CuIrHf [Cmcm, no. 63]
functional: r2SCAN
remark: without LO-TO splitting
maximum zone-center phonon frequency (no LO-TO splitting): 232 cm-1

GaB3P3Sb [Cm]
functional: PET-OMat-S (machine-learned potential)
Debye temperature derived from elastic moduli: 579.2 K

Sc2Au3Ag [P4mm]
functional: LAK
DOS near E_F (about ±0.4 eV): 0.330 states/eV per atom

Cu3Ni3Sn2 [Fmmm]
functional: r2SCAN
mass density: 9.505 g/cm^3
average nearest-neighbor distance: 2.617 Å
unit cell dimension a: 7.309 Å
b: 7.493 Å
c-axis lattice parameter: 7.709 Å
average distance between Ni and its 12 nearest neighbours: 2.653 Å

HgAsAlSeTe3 [P1]
functional: PET-OMAD-S (machine-learned potential)
lowest optical-branch frequency at the BZ center (negative for an imaginary mode): 35.98 cm-1

B2NP [P-4m2, no. 115]
functional: PBEsol
remark: doubtful: the gap is so narrow that the bands may be inverted
electron effective mass: 0.23 mₑ

strontium hexafluorogermanate [R-3m, no. 166]
functional: PBEsol
Debye temperature derived from elastic moduli: 318.5 K

MoCaN2 [P63/mmc, no. 194]
functional: r2SCAN
atomic volume: 11 A^3/atom

B1 yttrium nitride, uniaxially strained by +3% along [001], zero transverse strain
functional: HSE06
lowest optical-branch frequency at the BZ center (negative for an imaginary mode): 73.10 cm-1

Ge2BO3Br [P321]
functional: r2SCAN
lowest optical-branch frequency at the BZ center (negative for an imaginary mode): 68.96 cm-1
mean κ_lat (T = 300 K): 1.234 W m-1 K-1
phonon thermal conductivity κ_ph in the plane normal to c at 300 K: 1.407 W m-1 K-1
lattice contribution to the c-axis thermal conductivity at 300 K: 0.888 W m-1 K-1
mean phonon thermal conductivity κ_ph at 300 K, excluding phonon-isotope scattering: 1.276 W m-1 K-1

GaInK2H4 [Amm2, no. 38]
functional: rSCAN
remark: doubtful
hole conductivity effective mass (directional harmonic mean): 0.176 mₑ

MoRh3Ga2 [P4/mmm]
functional: HSEsol
calculated E_gap: 0.0 eV

Ti2CoAl3 [R-3m], at 8 GPa
functional: PBEsol
DOS near E_F (about ±0.2 eV): 0.990 states/eV per atom

AlGaInBSb4 [Pm, no. 6]
functional: LDA
atomic volume: 27 A^3/atom

ordered HgS0.25Te0.75 [Pmm2, no. 25]
functional: PET-MAD-S 1.6 (machine-learned potential)
bulk modulus B_0: 41 GPa

Na2CdGeSe4 [I-42m]
functional: PET-OMat-S (machine-learned potential)
lowest optical-branch frequency at the BZ center (negative for an imaginary mode): 42.81 cm-1

Nb3WSSe7 [P3m1, no. 156]
functional: r2SCAN+D3(BJ)
DOS near E_F (about ±0.4 eV): 0.559 states/eV per atom

zinc-blende cadmium sulphide
functional: PBEsol
optical anisotropy Δn (n_e − n_o): 0.000
experimental value: CdS (P63mc): size of the birefringence = 0.014 (single crystal, at 550 nm)

BiTlMgCl6 [P312, no. 149]
functional: PBEsol
lowest optical-branch frequency at the BZ center (negative for an imaginary mode): 27.75 cm-1
average electronic part of the relative permittivity: 3.575
long-wavelength refractive index n_∞ averaged over polarisation directions: 1.891
optical anisotropy Δn (n_e − n_o): -0.070

Pd4SnBi [F-43m]
functional: PBEsol
lowest optical-branch frequency at the BZ center (negative for an imaginary mode): -96.43 cm-1

antimony trifluoride [Ama2, no. 40], at 1.5 GPa
functional: PET-OMAD-S+D3(BJ) (machine-learned potential)
atomic volume: 14 A^3/atom
experimental value: SbF3 (Ama2) at ambient pressure: volume = 16.76 Å³/atom (diffraction)

ZnAu5Sr [I-4m2, no. 119]
functional: HSE06
atomic volume: 20 A^3/atom

MgZn2Ge3 [Cmmm]
functional: r2SCAN
remark: without LO-TO splitting
maximum zone-center phonon frequency (no LO-TO splitting): 218 cm-1

Sr2CAs2ClBr [Cm]
functional: DD-r2SCANH
calculated E_gap: 2.4 eV